{"compound": "tetragonal BaSrHf2O6", "space_group": "No. 123", "system": "(110)-plane biaxial strain: -3%", "method": "HSE06@PBE", "calculated smallest direct gap [eV]": 5.412}
{"compound": "trigonal ordered Mg0.5Zn0.5O", "space_group": "No. 156", "system": "(0001)-plane biaxial strain: -1.5%", "method": "HSE06@PBE", "calculated smallest direct gap [eV]": 3.596, "experiment": "Mg0.5Zn0.5O (alloy, P63mc): band gap = 4.5 eV (film)"}
{"compound": "4H-SiC", "space_group": "P63mc", "method": "DFT-HSE06", "calculated smallest direct gap [eV]": 4.375, "experiment": "SiC (cubic, F-43m): smallest direct gap = 6.0 eV (300 K)"}
{"compound": "monoclinic ordered Ga1.5Al0.5O3", "space_group": "No. 8", "system": "ε_biax = -1.5% in the (010) plane, all other strains zero", "method": "HSE06@PBE", "calculated smallest direct gap [eV]": 4.744, "experiment": "Ga1.5Al0.5O3 (alloy, monoclinic beta, C2/m): band gap = 5.15 eV (film, XPS energy loss onset)"}
{"compound": "orthorhombic In2GaP2As", "space_group": "No. 44", "method": "HSE06@PBE", "calculated smallest direct gap [eV]": 0.788}
{"compound": "trigonal ordered Cd0.25Zn0.75O", "space_group": "No. 156", "method": "WC", "remark": "doubtful: the gap is so narrow that the bands may be crossed or inverted", "calculated smallest direct gap [eV]": 0.122, "experiment": "Cd0.25Zn0.75O (alloy, P63mc): band gap = 2.46 eV (film, near-band-edge luminescence)"}
{"compound": "orthorhombic ordered Sn0.5Si0.5O2", "space_group": "No. 31", "method": "PBE+D3", "calculated smallest direct gap [eV]": 1.563}
{"compound": "Ru4Ge3Si", "space_group": "R3", "system": "+1% biaxial strain in the (0001) plane", "method": "DFT-PBEsol", "remark": "doubtful: the gap is so narrow that the bands may be crossed or inverted", "calculated smallest direct gap [eV]": 0.248}
{"compound": "orthorhombic ordered Ge0.5Si0.5O2", "space_group": "No. 65", "method": "GW (G0W0 from PBEsol)", "calculated smallest direct gap [eV]": 5.571}
{"compound": "ZrSnSSe3", "system": "sheet", "method": "DFT-HSE06", "calculated smallest direct gap [eV]": 1.269}
{"compound": "trigonal TiGeSi2O8", "space_group": "No. 156", "system": "10 GPa", "method": "PBEsol+U", "calculated smallest direct gap [eV]": 4.736}
{"compound": "tetragonal ordered Hf0.25Ti0.75O2", "space_group": "No. 111", "method": "DFT-PBEsol", "calculated smallest direct gap [eV]": 2.524}